crystal & symmetry & method & mean atomic volume [A^3/atom] & measured \\
\hline
FeCo & P-6m2 & PBEsol & 10 & FeCo (Pm-3m): volume = 11.66 Å³/atom (diffraction) \\